DFT results

SrMgHgSn in F-43m by hybrid DFT (HSE06) → calculated band gap 0.16 eV
calcite-type aluminum orthoborate by hybrid DFT (HSE06) → calculated band gap 7.95 eV
Cs2TlScF6 in P21/c by hybrid DFT (HSE06) → calculated band gap 6.37 eV
Li₄SmPb₂ in Imma by DFT (r2SCAN) (remark: 4f levels left out) → calculated band gap 0.00 eV
CoCrO(AsO$_{4}$) in C2/c by DFT (r2SCAN) → calculated band gap 1.68 eV
LiBeSb in P6$_{3}$mc by hybrid DFT (HSE06) → calculated band gap 1.31 eV
Ta$_{2}$O$_{5}$ (tantalum pentoxide) in I$\bar{4}$m2 by DFT (r2SCAN) → calculated band gap 0.12 eV; vs experimental value: Ta2O5 (Amm2): band gap = 4.0 eV (powder, diffuse reflectance)
CaAl$_{2}$Sb$_{2}$O$_{7}$ in R32 by hybrid DFT (HSE06) → calculated band gap 4.30 eV
SrO$_{2}$ (strontium peroxide) in P6$_{3}$/mmc by hybrid DFT (HSE06) → calculated band gap 4.79 eV
YBi2O4Br in P4/mmm by DFT (r2SCAN) → calculated band gap 1.81 eV
Na$_{2}$Al$_{3}$Ti$_{2}$O$_{9}$ in Cm by hybrid DFT (HSE06) → calculated band gap 1.98 eV
BaLaScHfO$_{6}$ in R3 by hybrid DFT (HSE06) → calculated band gap 5.82 eV
VO in P3m1 by r2SCAN+U → calculated band gap 2.27 eV
VO2 in Pca21 by hybrid DFT (HSE06) → calculated band gap 2.17 eV; vs experimental value: VO2 (phase not stated): band gap = 0.6 eV (insulating phase)
Lu2Bi2Hf3S12 in C2/m by hybrid DFT (HSE06) → calculated band gap 1.91 eV
LiSiN in P6$_{3}$mc by hybrid DFT (HSE06) → calculated band gap 0.97 eV